PBEsol predicts that ScKF₄ [#123] (on the lattice of ScAgF4) (remark: without LO-TO splitting) has a highest Γ-point phonon frequency of 483 1/cm. PET-OMat-S (machine-learned potential) predicts that Pt5Au [P4/mmm] (remark: without LO-TO splitting) has a highest Γ-point phonon frequency of 176 1/cm. SevenNet-0 (machine-learned potential) gives VNi₆Bi [#123] (-1% biaxial strain in the (001) plane) (remark: without LO-TO splitting) a highest Γ-point phonon frequency of 261 1/cm. SevenNet-0 (machine-learned potential) predicts that Sb₃AlN₃P [#156] (on the lattice of In3AlN3P) (remark: without LO-TO splitting) has a highest Γ-point phonon frequency of 600 1/cm. PET-OMat-S (machine-learned potential) gives Rh₂ZnIn [#123] (+1% biaxial strain in the (110) plane) (remark: without LO-TO splitting) a highest Γ-point phonon frequency of 195 1/cm. r2SCAN predicts that ordered Sn₀.₅Ge₀.₅ [#156] (at 3 GPa) (remark: without LO-TO splitting) has a highest Γ-point phonon frequency of 252 1/cm. PBEsol gives white tin (Sn) (+0.8% biaxial strain in the (100) plane) (remark: without LO-TO splitting) a highest Γ-point phonon frequency of 136 1/cm. Experimentally, unstrained Sn (β-Sn, I41/amd) has a highest zone-centre phonon of 132.5 cm⁻¹ (Γ5 mode, neutron scattering). SOGGA11 gives K₂AgIrCl₆ [#164] (+1% uniaxial strain along [1-100], other dimensions held) (remark: without LO-TO splitting) a highest Γ-point phonon frequency of 308 1/cm. optB88-vdW gives B2 NiAl (+2% uniaxial strain along [110]) (remark: without LO-TO splitting) a highest Γ-point phonon frequency of 287 1/cm. r2SCAN predicts that GaAl₃P₃N [#25] (remark: without LO-TO splitting) has a highest Γ-point phonon frequency of 543 1/cm. r2SCAN gives CuGaCl₄ [#82] (+1% biaxial strain in the (001) plane) (remark: without LO-TO splitting) a highest Γ-point phonon frequency of 358 1/cm. PBEsol gives CaYCuAl [F-43m] (on the lattice of CaYCuGa) (remark: without LO-TO splitting) a highest Γ-point phonon frequency of 261 1/cm. PBEsol gives rock-salt PbTe (+2.25% uniaxial strain along [110]) (remark: without LO-TO splitting) a highest Γ-point phonon frequency of 45 1/cm. Experiment gives unstrained PbTe (Fm-3m) a highest zone-centre phonon of 31.69 cm⁻¹ (300 K, zone-centre TO phonon). r2SCAN gives ReMn₂Ga [#225] (remark: doubtful: the cells may be in different spin or electronic states, so their differences needn't come from the stated change; without LO-TO splitting) a highest Γ-point phonon frequency of 322 1/cm. PET-MAD-S 1.6+D3(BJ) (machine-learned potential) predicts that InAlSb2 [P-4m2] (remark: without LO-TO splitting) has a highest Γ-point phonon frequency of 323 1/cm. PBEsol predicts that Cu₂ZnGeS₃Te [#8] (+4.5% shear strain between [001] and [010]) (remark: without LO-TO splitting) has a highest Γ-point phonon frequency of 349 1/cm. PET-OMat-S (machine-learned potential) gives Hf2CuRh [P4/mmm] (remark: without LO-TO splitting) a highest Γ-point phonon frequency of 149 1/cm. HSE06 predicts that Pb₅Sn₃ [#160] (remark: without LO-TO splitting) has a highest Γ-point phonon frequency of 149 1/cm. PET-OMat-S (machine-learned potential) predicts that Ti2Nb2C3 [I4/mmm] (remark: without LO-TO splitting) has a highest Γ-point phonon frequency of 765 1/cm. SevenNet-0 (machine-learned potential) predicts that GdScO₂ [#166] (at 12 GPa) (remark: without LO-TO splitting) has a highest Γ-point phonon frequency of 675 1/cm. PBEsol gives Sc2InAl2N5 [R-3m] (remark: without LO-TO splitting) a highest Γ-point phonon frequency of 709 1/cm. r2SCAN predicts that Cd₆SeTe₅ [#146] (remark: without LO-TO splitting) has a highest Γ-point phonon frequency of 166 1/cm. HSE06 predicts that ZrCo₂P₂ [#164] (remark: without LO-TO splitting) has a highest Γ-point phonon frequency of 421 1/cm. PBEsol gives Ca2Cd3Se4Te [Cm] (+1.5% uniaxial strain along [100]) (remark: without LO-TO splitting) a highest Γ-point phonon frequency of 204 1/cm. SevenNet-0 (machine-learned potential) gives Hf₂NiSi₂ [#71] (on the lattice of Hf2PdSi2) (remark: without LO-TO splitting) a highest Γ-point phonon frequency of 346 1/cm. HSE06+D3(BJ) gives SnBr₂I₂ [#15] (remark: without LO-TO splitting) a highest Γ-point phonon frequency of 270 1/cm. r2SCAN gives BaMgAg₂Te₂F₂ [#99] (remark: without LO-TO splitting) a highest Γ-point phonon frequency of 273 1/cm. r2SCAN+D3(BJ) gives Bi₂N [#166] (remark: without LO-TO splitting) a highest Γ-point phonon frequency of 127 1/cm. rVV10 predicts that AuRhF₄ [#65] (on the lattice of AgRhF4) (remark: without LO-TO splitting) has a highest Γ-point phonon frequency of 503 1/cm. PBEsol predicts that CaAl₂As₂ [#166] (remark: without LO-TO splitting) has a highest Γ-point phonon frequency of 420 1/cm. optB88-vdW predicts that PtInF₆ [#12] (remark: without LO-TO splitting) has a highest Γ-point phonon frequency of 498 1/cm. PBEsol gives TaV₃P₂ [#107] (remark: without LO-TO splitting) a highest Γ-point phonon frequency of 436 1/cm.